First-principles data

Q: What does r2SCAN+rVV10 give for CaYCuTeSe2 [#63]?
A: The computed minimum direct band gap is 0.99 eV and the computed Eg (with SOC) is 0.92 eV.

Q: What does r2SCAN+rVV10 give for IrSBr [#59]?
A: The computed minimum direct band gap is 0.31 eV and the computed Eg (with SOC) is 0.40 eV.

Task: estimate the HSE06 result for Ba4SbAsO [Cmcm].
Answer: computed minimum direct band gap 1.20 eV, computed Eg (with SOC) 1.05 eV and computed spin-orbit-corrected direct band-gap energy 1.05 eV

Task: estimate the HSE06 result for Ca2SnIrO6 (calcium tin iridium oxide) [#14].
Answer: computed minimum direct band gap 1.72 eV

Q: What does HSE06 give for Sr(BF4)2 [C2/m]?
A: The computed minimum direct band gap is 10.76 eV and the computed Eg (with SOC) is 10.70 eV.

Task: estimate the HSE06 result for SrNiPaS3 (strontium nickel protactinium sulfide) [#63].
Answer: computed minimum direct band gap 0.65 eV

Q: What does HSE06 give for K4H2S [I41/amd]?
A: The computed minimum direct band gap is 4.35 eV and the computed Eg (with SOC) is 4.34 eV.

Task: estimate the HSE06 result for Mg2UTeO8 [#65].
Answer: computed minimum direct band gap 3.42 eV, computed Eg (with SOC) 3.11 eV and computed spin-orbit-corrected direct band-gap energy 3.23 eV

Task: estimate the r2SCAN+rVV10 result for C15H20Cl2N2Ru [#2].
Answer: computed minimum direct band gap 2.52 eV

Q: What does HSE06 give for KAgYCl5 (potassium silver yttrium chloride) [#15]?
A: The computed minimum direct band gap is 5.01 eV and the computed Eg (with SOC) is 4.98 eV.

Q: What does HSE06 give for K4OsO5 [C2]?
A: The computed minimum direct band gap is 2.58 eV.

Q: What does r²SCAN give for NaP7 (sodium phosphide) [#142]?
A: The computed minimum direct band gap is 1.97 eV.

Task: estimate the HSE06 result for KPdCl3 (potassium palladium chloride) [#12].
Answer: computed minimum direct band gap 3.13 eV and computed Eg (with SOC) 3.04 eV

Task: estimate the r2SCAN+rVV10 result for HgNp(SO4)2 [P-3m1].
Answer: computed minimum direct band gap 0.78 eV and computed Eg (with SOC) 0.73 eV

Task: estimate the HSE06 result for C6H8Cl2N4S2 [#14].
Answer: computed minimum direct band gap 3.73 eV and computed Eg (with SOC) 3.51 eV

Task: estimate the HSE06 result for CaMn6SiO12 [#142].
Answer: computed minimum direct band gap 2.31 eV

Q: What does GW (G0W0 from r2SCAN) give for KLaPdO3 (potassium lanthanum palladium oxide) [#12]?
A: The computed minimum direct band gap is 2.68 eV, the quasiparticle renormalization factor Z at the VBM is 0.73, the quasi-particle pole strength at the conduction band bottom is 0.75, the computed Eg (with SOC) is 2.24 eV and the computed spin-orbit-corrected direct band-gap energy is 2.68 eV.

Task: estimate the r2SCAN+rVV10 result for C10H18MnN2O8 [P21/c].
Answer: computed minimum direct band gap 2.36 eV

Task: estimate the HSE06 result for NaAgSnCl4 (sodium silver tin chloride) [#74].
Answer: computed minimum direct band gap 3.73 eV, computed Eg (with SOC) 3.52 eV and computed spin-orbit-corrected direct band-gap energy 3.69 eV

Task: estimate the r²SCAN result for Y2(CN2)NBr [#65].
Answer: computed minimum direct band gap 2.91 eV

Task: estimate the HSE06 result for CuSbS3 [#148].
Answer: computed minimum direct band gap 0.93 eV, computed Eg (with SOC) 0.86 eV and computed spin-orbit-corrected direct band-gap energy 0.91 eV

Q: What does HSE06 give for Ba2InBiO [P21/m]?
A: The computed minimum direct band gap is 0.59 eV, the computed Eg (with SOC) is 0.34 eV and the computed spin-orbit-corrected direct band-gap energy is 0.42 eV.

Q: What does r2SCAN+rVV10 give for BPS4 [#16]?
A: The computed minimum direct band gap is 2.72 eV.
Measurements on BPS4 (alloy, Ibam) find a band gap of 3.3 eV (UV-vis-NIR spectroscopy).

Q: What does HSE06 give for Na2ZnCl2F2 [#12]?
A: The computed minimum direct band gap is 6.05 eV and the computed Eg (with SOC) is 5.94 eV.